Calculations on BaSrLaTaO6 (space group No. 8) with DFT (r2SCAN) yield a formation energy of -3.36 eV per atom.
With DFT (PBEsol), we obtain for Ga7NSb6 (space group No. 119) a formation energy of 0.02 eV per atom.
Calculations on AgCd2AlO4 (space group No. 121) with DFT (r2SCAN) yield a formation energy of -1.63 eV per atom.
Calculations on CaZnOTe (space group No. 186) with SevenNet-0+D3(BJ) (machine-learned potential) yield a formation energy of -1.64 eV per atom.
With hybrid DFT (HSE06), we obtain for Ca2Ag2SeTeF2 (space group No. 99) a formation energy of -2.06 eV per atom.
Calculations on HgPdAu6 (space group No. 139) with DFT-LDA (remark: doubtful: it includes the strain energy of another functional's geometry) yield a formation energy of -0.05 eV per atom.
Calculations on CrWPt10 (space group No. 139) with DFT (PBEsol) yield a formation energy of -0.15 eV per atom.
With DFT (r2SCAN), we obtain for ScLaCuGa (space group No. 216) a formation energy of -0.36 eV per atom.
Calculations on Ti3TaO7 (space group No. 20) with SevenNet-l3i5 (machine-learned potential) yield a formation energy of -2.69 eV per atom.
Calculations on Mg2CdZnO4 (space group No. 166) with DFT (PBEsol) yield a formation energy of -1.97 eV per atom.
Calculations on K2TeCl4 (space group I4/mmm) with rSCAN yield a formation energy of -1.52 eV per atom.
Calculations on GaB2P3 (space group No. 44) with DFT-LDA yield a formation energy of -0.32 eV per atom.
Calculations on Ta2Co3Cu (space group No. 166) with SevenNet-l3i5 (machine-learned potential) yield a formation energy of -0.17 eV per atom.
With DFT (r2SCAN), we obtain for KRb2YI6 (space group No. 148) a formation energy of -1.84 eV per atom.
With DFT (PBEsol), we obtain for MgSn2S3 (space group No. 164) a formation energy of -0.74 eV per atom.
Calculations on Co2AgAl (space group No. 156) with SevenNet-l3i5 (machine-learned potential) yield a formation energy of 0.05 eV per atom.
With MACE-MPA-0 (machine-learned potential), we obtain for Ga3AlNAs3 (space group Cm) a formation energy of -0.31 eV per atom.
Calculations on delta-Pd2Al3 with DFT (PBEsol) yield a formation energy of -0.79 eV per atom.
Calculations on Co2AuSi2 (space group P4/mbm) with hybrid DFT (HSE06) (remark: doubtful: it includes the strain energy of another functional's geometry) yield a formation energy of -0.09 eV per atom.
Calculations on LiAgSc2Se3Te (space group P1) with PET-MAD-S 1.6 (machine-learned potential) yield a formation energy of -1.29 eV per atom.
Calculations on ZrPdAl2 (space group No. 63) with DFT (PBEsol) yield a formation energy of -0.74 eV per atom.
With SevenNet-0 (machine-learned potential), we obtain for KSe8 (space group No. 119) a formation energy of -0.22 eV per atom.
Calculations on Ga3AlSb4 (space group Amm2) with PET-OMat-S (machine-learned potential) yield a formation energy of -0.14 eV per atom.
With rVV10, we obtain for YbMg2Sb2 (space group No. 164) a formation energy of -0.69 eV per atom.
Calculations on Sr6In2GaSi3 (space group No. 5) with MACE-MPA-0 (machine-learned potential) yield a formation energy of -0.43 eV per atom.
With DFT (PBEsol), we obtain for In3AlN3As (space group Cm) a formation energy of -0.12 eV per atom.
Calculations on M-type YTaO4 with DFT (PBEsol) yield a formation energy of -3.34 eV per atom. Experimentally, it has a formation enthalpy of -3.571 eV/atom (powder, 298 K, oxide melt solution calorimetry).
Calculations on Sr2Bi2O2S3 (space group No. 12) with optB86b-vdW (remark: doubtful: it includes the strain energy of another functional's geometry) yield a formation energy of -1.73 eV per atom.
Calculations on Ti4ZnPd (space group No. 65) with DFT (r2SCAN) yield a formation energy of -0.33 eV per atom.
Calculations on In6Al2P5As3 (space group No. 8) with hybrid DFT (HSE06) yield a formation energy of -0.41 eV per atom.
With BEEF-vdW, we obtain for MoAg2 (space group No. 166) a formation energy of 0.42 eV per atom.
Calculations on BaSrTa2O6 (space group No. 123) with DFT (r2SCAN) yield a formation energy of -3.13 eV per atom.